Simulation summary

r²SCAN+rVV10 predicts that trigonal Bi3InTe6 [P-3m1] has a magnetic moment of 0.00 Bohr magnetons per atom.
Measurements on TiO2 (anatase, I41/amd) find a smallest direct gap of 3.98 eV (experiment quoted from earlier work). HSE06 gives TiO2-II a calculated Eg^dir of 4.27 eV.
PBEsol+DMFT at 600 K gives monoclinic Fe3O5 [P21/c] (double counting: following, bands: pbesol, kelvin: 600) a magnetic-ion contribution to the states at the poorer edge of that gap of 15 %.
r2SCAN gives monoclinic LaAlO3 [C2/c] a shear modulus μ of 59 GPa and a Young's modulus E of 152 GPa.
r2SCAN gives zincblende ZnS [F-43m] a magnetic moment of 0.00 Bohr magnetons per atom.
r2SCAN gives BaMnSbSe4 [Pnnm] a mean atomic volume of 32.5 Å³ per atom.
HSE06 predicts that trigonal La2Tc3O9 [P-3c1] has a magnetic moment of 0.00 Bohr magnetons per atom.
a learned potential, harmonic, on a structure that the potential relaxed and DFT didn't predicts that tetragonal CsClO4 [P4/n] has a frequency of the softest zone-centre optic mode with a machine-learning interatomic potential (negative when imaginary) of 47 cm-1, an ω_max(Γ) (MLIP, no LO-TO splitting) of 1144 cm-1, a lowest cell-doubling zone-boundary phonon frequency (MLIP, imaginary modes shown as negative) of 32 cm-1, a frequency of the most unstable phonon mode with a machine-learned interatomic potential (negative, or 0 if all modes are stable) of 0 cm-1, a maximum phonon frequency (machine-learning potential) of 1185 cm-1 and a first moment of the normalised phonon DOS from a machine-learned potential of 440 cm-1.
r²SCAN+U predicts that CoPtGa2O6 [Pcca] has a ΔEf of -1.56 eV per atom.
HSE06 predicts that triclinic Be2B6O11 [P-1] has a calculated energy band gap of 9.35 eV.
r2SCAN gives monoclinic Ca2Cu2Te3 [C2/m] a decomposition energy (negative if stable) of 27 meV atom⁻¹ and a cohesive energy of 3.79 eV per atom.
r2SCAN predicts that monoclinic Ca2FeNbO6 [C2/c] has a maximum local moment m_max of 3.84 Bohr magnetons, a saturation magnetization of 0.00 T and a ferromagnetic stabilization energy relative to the lowest competing magnetic order of -195 meV per magnetic atom.
r2SCAN predicts that the monoclinic Fe9Ge (100) surface [C2] has a surface energy γ of 1.99 J/m².
r2SCAN gives hexagonal MnFe2Sb3 [P63/mcm] a volumetric mass density of 7.58 g/cc, a decomposition energy (negative if stable) of 97 meV atom⁻¹, a cohesive energy of 3.35 eV per atom and a density of states at the Fermi level of 0.63 per eV per atom.
r2SCAN gives tetragonal Mn2Ga3 [I4/mmm] a magnetic moment of 0.00 Bohr magnetons per atom.
r²SCAN+rVV10 predicts that monoclinic HfZnP [P21/m] has a mean atomic volume of 16.8 Å³ per atom.